In4SnS3 (I4/mmm, No. 139) was studied in PET-MAD-S 1.6 (machine-learned potential), where its volume equals 23.6 Å^3/atom.
GaO (Immm, No. 71) was studied in r2SCAN, where its volume equals 13.4 Å^3/atom.
Ba3SeTe2 (Immm, No. 71) was studied in PBEsol, where its volume equals 39.5 Å^3/atom.
zinc-blende BeO (+2% biaxial strain in the (110) plane) was studied in r2SCAN, where its volume equals 7.1 Å^3/atom. As measured, unstrained BeO (P63mc) has a volume of 6.90 Å³/atom (diffraction).
LaY2Cd (P4/mmm) was studied in PET-MAD-S 1.6 (machine-learned potential), where its volume equals 30.9 Å^3/atom.
B2NP (Pmc21, No. 26) was studied in PBEsol, where its volume equals 8.6 Å^3/atom.
Within MS-PBEl, CaCuO2 (P4/mmm) (-2% uniaxial strain along [100]) is found to have a volume of 12.0 Å^3/atom.
NaScSSe (P3m1, No. 156) was studied in WC, where its volume equals 23.6 Å^3/atom.
Sr2AgAuCu2Si4 (C222, No. 21) was studied in vdW-DF3-opt2, where its volume equals 18.6 Å^3/atom.
Within CHGNet 0.3.0 (machine-learned potential), MnRu2Al (R-3m, No. 166) is found to have a volume of 13.4 Å^3/atom.
Within HSE06, Zr5Ru3 (P4/mmm, No. 123) (-2.25% uniaxial strain along [110]) is found to have a volume of 18.3 Å^3/atom.
Within r²SCAN+D3(BJ), 1T-PtS2 is found to have a volume of 18.5 Å^3/atom. As measured, it has a volume of 18.26 Å³/atom (diffraction).
ZnAg3 (Pmmm, No. 47) was studied in SevenNet-0 (machine-learned potential), where its volume equals 17.3 Å^3/atom.
Sn3S4Se2 (C2/m, No. 12) was studied in LDA, where its volume equals 22.7 Å^3/atom.
Co2N (Pnnm) was studied in HSEsol, where its volume equals 8.5 Å^3/atom. Experimentally, Co2N (Pnnm) has a volume of 9.52 Å³/atom (diffraction).
Within PET-OMat-S (machine-learned potential), L12 CrPd3 (-1.5% uniaxial strain along [001]) is found to have a volume of 14.7 Å^3/atom.
CuPtNiAl3 (P4mm) was studied in LDA, where its volume equals 12.6 Å^3/atom.
ZnGa4As4S (R3m) was studied in r²SCAN+rVV10, where its volume equals 21.9 Å^3/atom.
Ba2ZrSnO6 (Fm-3m) (at 4 GPa) was studied in PBEsol, where its volume equals 14.0 Å^3/atom.
InB3Sb2As2 (R3m) was studied in HSEsol, where its volume equals 18.7 Å^3/atom.
Within HISS+SOC, ZnGa2S4 (I-42m) is found to have a volume of 20.6 Å^3/atom.
Within PET-MAD-S 1.6 (machine-learned potential), Ti5Cu (Cmmm, No. 65) is found to have a volume of 16.1 Å^3/atom.
Within r2SCAN, Ba2SeH2 (P-3m1, No. 164) (at 2 GPa) is found to have a volume of 26.0 Å^3/atom.
La2Si3 (Imm2, No. 44) was studied in rSCAN, where its volume equals 25.1 Å^3/atom.